Calculated properties

ScCo6In4Ga2 in P6/mmm by PBEsol (remark: the magnetic order is undecided) → highest magnetic moment on any atom 0.69 μ_B, saturation magnetic polarisation J$_{s}$ 0.00 T, Fermi-level spin polarization magnitude 0.00 %, min(E$_{non}$-FM) − E$_{FM}$ -3 meV per magnetic atom
orthorhombic HfRu$_{2}$Te$_{6}$ in Pnnm, No. 58 by r2SCAN+rVV10 → ΔH$_{f}$ -0.39 eV/atom
NdInVN3 in P21/c by r2SCAN → ΔH$_{f}$ -1.05 eV/atom
tetragonal Pd$_{9}$Pb(100) surface in P4/mmm, No. 123 by r2SCAN → surface energy γ 1.52 J/m^2
CuPtSc2O6 in C2/m by r2SCAN → volume per atom 11.2 Å3/atom
beta-Sn in I41/amd by r2SCAN → calculated electronic band gap 0.00 eV; vs expt.: band gap 0 eV (a metal, no gap)
rhombohedral LuCo(BO$_{3}$)$_{2}$ in R$\bar{3}$, No. 148 by r2SCAN+U → calculated density 6.16 g/cm³
orthorhombic Mn$_{2}$VS$_{3}$ in Cmcm, No. 63 by r2SCAN+rVV10 → ΔH$_{f}$ -1.17 eV/atom
tetragonal LaMn$_{4}$Al$_{8}$ in I4/mmm, No. 139 by r2SCAN → ΔH$_{f}$ -0.34 eV/atom
tetragonal Fe$_{4}$CoB$_{3}$(001) surface in I4/mcm, No. 140, alternative slab cut by PBEsol → workfunction 5.14 eV
tetragonal Hg$_{4}$SiO$_{4}$ in I4$_{1}$/a, No. 88 by r2SCAN+rVV10 → ΔH$_{f}$ -1.21 eV/atom
tetragonal Be$_{3}$SiB$_{2}$ in P4$_{2}$/nmc, No. 137 by r2SCAN → calculated density 2.48 g/cm³, energy relative to the most stable decomposition products 5 meV per atom, cohesive energy E$_{c}$ 4.80 eV/atom
tetragonal AuYF₆ in P4₂/m by r2SCAN → volume per atom 20.5 Å3/atom
trigonal Th$_{2}$Fe$_{9}$Si(20$\bar{2}$1) surface in P3m1, No. 156 by r2SCAN → surface energy γ 1.92 J/m^2
Zr2I3Br in Pmn21 by r2SCAN+rVV10 → shear modulus G 13 GPa, Young's modulus (Y) 34 GPa
VRuAs in Pnma by PBEsol → total magnetic moment per atom 0.00 μB per atom
monoclinic NiZrF$_{7}$ in Cc, No. 9 by r2SCAN+U+rVV10 → calculated electronic band gap 0.84 eV
B14Se5 in P21/m by r2SCAN+rVV10 → volume per atom 12.9 Å3/atom
orthorhombic InGeO in Cmme, No. 67 by r2SCAN → ΔH$_{f}$ -1.01 eV/atom
orthorhombic HfMn$_{2}$B$_{4}$(110) surface in Immm, No. 71 by r2SCAN → surface energy γ 2.51 J/m^2
tetragonal TiAlAs$_{2}$ in P4/nmm, No. 129 by a learned potential, on a structure that the potential relaxed and DFT didn't → MLIP-relaxed volume (no DFT relaxation) 17.38 Å3/atom, energy of formation ΔE$_{f}$ from a machine-learned interatomic potential at the geometry optimized with that potential rather than DFT -0.288 eV/atom, ΔE$_{MLIP}$ vs. competing phases (MLIP-relaxed, not DFT-relaxed) 526 meV per atom
monoclinic Y$_{2}$GaP$_{3}$ in P2/m, No. 10, treated as non-magnetic by r2SCAN+rVV10 → ΔH$_{f}$ -1.24 eV/atom
triclinic Pt$_{2}$CrTiO$_{6}$ in P$\bar{1}$, No. 2 by r2SCAN+U → volume per atom 10.8 Å3/atom
tetragonal ThVO$_{4}$ in I4$_{1}$/amd, No. 141 by r2SCANh → calculated direct band gap 1.75 eV, calculated density 6.61 g/cm³, energy relative to the most stable decomposition products 28 meV per atom